Computed values

CdPb3S3Se (R3m, no. 160) by SCAN0 → theoretical band gap 1.8 eV
Hf4TaSe5Te5 (P3m1, no. 156) by HSE06 hybrid DFT → theoretical band gap 0.0 eV
iron monoboride (FeB) (P-6m2, no. 187) by mBEEF → theoretical band gap 0.0 eV; vs experimental value: FeB (Pnma): band gap = 0 eV (a metal, no gap)
Mg2Ge3ZnS6 (P2/m, no. 10), constrained to the Mg2Cd3ZnS6 lattice by HSEsol → theoretical band gap 0.0 eV
ZrTi2SnTe8 (P2, no. 3) by MGGAC → theoretical band gap 0.0 eV
HfRhGa (P-62m, no. 189) by LDA (VWN) → theoretical band gap 0.0 eV
PtNi3Al4 (Im-3m, no. 229) by HISS → theoretical band gap 0.0 eV
Co2B3 (P63/mmc, no. 194), constrained to the Ru2B3 lattice by TASK → theoretical band gap 0.0 eV
TaSe5 (Cmcm, no. 63), (100) biaxial strain, ε∥ = +1%, ε⊥ = 0 by HSEsol → theoretical band gap 0.0 eV
HfH2Se2 (C2/m, no. 12) by DSH → theoretical band gap 1.5 eV
SnSSe (Ima2, no. 46), Ima2-type order, 57% pairs of dissimilar atoms by r²SCAN+D3(BJ) → theoretical band gap 2.0 eV; vs experimental value: SnSSe (alloy, P-3m1): band gap = 1.59 eV (nanostructure, diffuse reflectance)
C28H24N2O4S4 (P-1, no. 2), under an applied pressure of 2 GPa by HSE06+D3(BJ) → theoretical band gap 1.5 eV